Formula  Space group  Case  expt.  Theory  Remark  Result
Bi2RuFeO6  R3  +2% biaxial strain in the (0001) plane, other dimensions held  -  DFT-PBEsol  -  mean distance to the nearest neighbour 2.089 Å; shortest distance from Fe to its first shell of neighbours 1.995 Å; longest distance from Fe to its first shell of neighbours 2.164 Å
Ag3SBr  Fmm2  -  -  PET-OMAD-S (machine-learned potential)  -  energy of formation -0.15 eV per atom
CsCl-type RuTi  -  -  -  MACE-MPA-0 (machine-learned potential)  -  bulk modulus 232 GPa
W4SSe6Te  Cm  -  -  rev-vdW-DF2  -  theoretical band gap 0.83 eV
ZnB2CSi  Pmn2_1  -  -  DFT-r2SCAN  -  density of states within about 0.2 eV of the Fermi level 0.095 states/eV per atom
TiZrSr2O6  Amm2  -  -  MACE-MPA-0 (machine-learned potential)  -  lowest optical phonon at the zone centre (negative if imaginary) 62.32 cm⁻¹
WS2  P6_3/mmc  -  volume = 17.68 Å³/atom (diffraction)  PET-OMat-S+D3(BJ) (machine-learned potential)  -  volume 17.6 Å³ per atom
CdZnTe2  R3m  -1.5% biaxial strain in the (0001) plane  -  DFT (LDA)  -  strain normal to the (0001) plane 1.114 %
Be  P6_3/mmc  -  -  WC  -  density of states within about 0.2 eV of the Fermi level 0.058 states/eV per atom
NbWO4  I-4m2  -  -  DFT-PBE  -  volume 11.4 Å³ per atom
MnTe  P6_3/mmc  at 2 GPa  -  DFT (LDA)  -  net moment 0.00 μB per atom
In2Cu3ScO6  C2/m  -2.25% uniaxial strain along [100]  -  DFT-PBE  -  energy relative to the unstrained cell 3.993 meV/atom; uniaxial stress, positive in tension -3.922 GPa
MnFe3  P2/m  -  -  MS2  -  net moment 1.75 μB per atom
CuAl  R-3m  -0.5% biaxial strain in the (10-10) plane  unstrained CuAl (C2/m): volume = 14.03 Å³/atom (diffraction)  DFT-PBE  -  volume 14.0 Å³ per atom
MoVCl6  P-31m  -  -  vdW-DF-cx  -  volume 23.7 Å³ per atom
rutile-type WO2  -  -0.8% biaxial strain in the (001) plane  unstrained WO2 (P21/c): volume = 11.09 Å³/atom (diffraction)  DFT-PBE  -  volume 11.1 Å³ per atom
Fe2BiLaO6  R32  -2.4% biaxial strain in the (0001) plane  -  SevenNet-0 (machine-learned potential)  -  energy relative to the unstrained cell 12.42 meV/atom; mean in-plane stress, positive in tension -6.812 GPa
SnSi2O6  C2  on the lattice of Si2GeO6  -  DFT-r2SCAN  -  theoretical band gap 3.88 eV
ZrN  Fm-3m  on the lattice of NbN  -  TPSS  doubtful: the pseudopotential, basis or grid may have caused an error  density of states within about 0.2 eV of the Fermi level 0.300 states/eV per atom; mean Fermi velocity 11.01 10⁵ m/s
PbZnS2  P3m1  -  -  HSE06@PBE  -  theoretical band gap 1.41 eV
marcasite FeS2  Pnnm  -0.8% uniaxial strain along [001]  unstrained FeS2 (Pnnm): volume = 13.61 Å³/atom (diffraction)  DFT-PBE  -  volume 13.6 Å³ per atom
Se  Pm-3m  -  -  PET-OMAD-S (machine-learned potential)  doubtful: it includes the strain energy of another functional's geometry  energy relative to the P3121 structure 92.67 meV/atom
GeSi2O6  C222  +2.4% biaxial strain in the (100) plane  -  DFT-PBEsol  -  energy relative to the unstrained cell 8.378 meV/atom; mean in-plane stress, positive in tension 4.018 GPa
AgCu2Sn  P-6m2  -  -  DFT (LDA)  -  energy of formation 0.18 eV per atom
Nb2HfCN2  P3m1  -  -  SevenNet-0 (machine-learned potential)  -  elastic constant C44 131.2 GPa
TiMnSrSe4  Imma  -3% biaxial strain in the (001) plane  -  PET-OMat-S (machine-learned potential)  -  energy relative to the unstrained cell 10.29 meV/atom; mean in-plane stress, positive in tension -2.182 GPa
AlGaSb2  Pm  +1.6% uniaxial strain along [010]  -  CHGNet 0.3.0 (machine-learned potential)  -  volume 29.9 Å³ per atom
Ba2ScRuO6  Fm-3m  -  -  DFT-PBEsol  -  energy of formation -2.57 eV per atom
Sc2Ge2Te5  P-3m1  +2.4% biaxial strain in the (0001) plane  -  rev-vdW-DF2  -  volume 29.4 Å³ per atom
GaIn2K  F-43m  -  -  WC  -  energy of formation 0.02 eV per atom
TaTiC2  P4/mmm  -  -  DFT-PBEsol  -  density of states within about 0.2 eV of the Fermi level 0.294 states/eV per atom; mean Fermi velocity 6.998 10⁵ m/s; shear modulus (Hill average) 228.8 GPa; Young's modulus (Hill average) 550.3 GPa; elastic constant C11 602.3 GPa; elastic constant C12 205.2 GPa
GaIn4Sb3As2  Imm2  on the lattice of In4GaSb3P2  -  DFT-PBEsol  -  mean distance to the nearest neighbour 2.588 Å; mean distance from the As site to its 4 nearest neighbours 2.571 Å